Calculated properties

formula	symmetry	system	theory	remark	result	experimental value
ordered AlP₀.₅Sb₀.₅	P3m1, No. 156	uniaxial strain ∥ [112̄0]: -1.5%	PBEsol+D3	doubtful: the gap is so narrow that the bands may be inverted	conduction-band effective mass 0.17 m₀	-
ordered CsI₀.₅Br₀.₅	Fm3̄m, No. 225	+0.8% (001) biaxial strain	SevenNet-0 (machine-learned potential)	-	atomic volume 47.8 Å³/atom	-
hexagonal Na3Sb	P63/mmc	-	PBE+D3(BJ)	-	computed smallest valence-to-conduction band gap at the same k-point 0.607 eV	band gap = 1.1 eV (α)
Al₃AsSb₂	P3m1, No. 156	+3% (112̄0) biaxial strain	PET-MAD-S 1.6+D3(BJ) (machine-learned potential)	-	lowest zone-center optical phonon frequency (negative if imaginary) 50.33 cm⁻¹	-
GeBiSbTe₄	R3m, No. 160	+1% (0001) biaxial strain	HSE06	doubtful: the step to a band edge, which was taken from another method's bands, may not hold here	computed energy band gap 0.23 eV	unstrained GeBiSbTe4 (trigonal, R-3m): band gap = 0.2 eV
Si₃CO₈	C2, No. 5	-	r2SCAN	doubtful: it includes the strain energy of another functional's geometry	heat of formation -2.45 eV atom⁻¹	-
Zr2VC	P63/mmc	-	PBEsol	-	atomic volume 15.9 Å³/atom	-
HfTaNb2N4	P2/m	at 2.5 GPa	LDA	-	d_max from N to its first coordination shell 2.212 angstrom; volumetric strain -0.719 %	-
GaAg₂Tb	Fm3̄m, No. 225	uniaxial strain ∥ [001]: -0.8%	PET-OMat-S (machine-learned potential)	-	energy relative to the unstrained structure 0.058 meV atom⁻¹; applied uniaxial stress (σ > 0 for tension) -0.116 GPa	-
ordered Ta₀.₂₅Nb₀.₇₅P	Pmmm, No. 47	-	rSCAN	-	average DOS within approximately ±0.2 eV of the Fermi level 0.683 states/eV per atom	-
ordered Mg₀.₂Zn₀.₈O	R3m, No. 160	at a pressure of 20 GPa	PBE	-	conduction-band effective mass 0.20 m₀	-
In₂PN	R3m, No. 160	at a pressure of 1 GPa	PET-MAD-S 1.6 (machine-learned potential)	-	atomic volume 20.1 Å³/atom	-
SnC₃	P4̄m2, No. 115	-	rev-vdW-DF2	-	single-crystal elastic constant C33 454.6 GPa; single-crystal elastic constant C44 69.66 GPa; VRH Poisson's ratio 0.276; Vickers hardness (empirical model) 15.29 GPa; speed of sound (longitudinal, polycrystalline) 7.319 km/s; aggregate shear-wave velocity VS 4.070 km/s	-
PtCoTi₂Zr₂	C2/m, No. 12	-1% (100) biaxial strain	PBEsol	-	atomic volume 16.4 Å³/atom	-
AlB₃N₄	Imm2, No. 44	-	PBE+D3(BJ)	-	computed energy band gap 2.95 eV	-
NiCo₂Si₆	P3̄m1, No. 164	+2.4% (112̄0) biaxial strain	GFN1-xTB (tight binding)	-	energy relative to the unstrained structure 7.963 meV atom⁻¹; average in-plane normal stress (+ tensile, − compressive) 3.533 GPa	-
PdNi2	P-3m1	-	PBEsol	-	atomic volume 12.0 Å³/atom	-
α-germanium monosulfide	-	-	HSE06	-	computed smallest valence-to-conduction band gap at the same k-point 2.021 eV	smallest direct gap = 1.6 eV (single crystal, room-temperature absorption)
AlGaInP₃	P3m1, No. 156	[0001], [112̄0] shear strain component = +4.5%	PBEsol	-	energy relative to the unstrained structure 5.017 meV atom⁻¹; shear stress σs 1.617 GPa	-
Cr2O3F	Amm2	-	PBE+U	-	net magnetic moment μ 0.83 μB per atom	-
ordered Sn₀.₃₇₅Ge₀.₆₂₅	Pmm2, No. 25	-	r2SCAN	-	unit cell dimension a 4.255 angstrom; length of lattice vector b 8.488 angstrom; c 6.041 angstrom; density 5.474 g cm⁻³; mean nearest-neighbor separation 2.560 angstrom	-
Na4Br3Cl	Pm-3m	-	PBEsol	without LO-TO splitting	ω_max(Γ) 172 cm⁻¹	-
NaCl-type scandium antimonide	-	-	PBE	-	density 5.418 g cm⁻³; mean nearest-neighbor separation 2.945 angstrom; unit cell dimension a 5.890 angstrom; average Sb-site bond length (6 nearest neighbors) 2.945 angstrom	a = 5.86 Å (rock-salt)
GdPt4In	F-43m	+1.5% biaxial strain in the (001) plane	PBEsol+U	-	net magnetic moment μ 1.19 μB per atom	-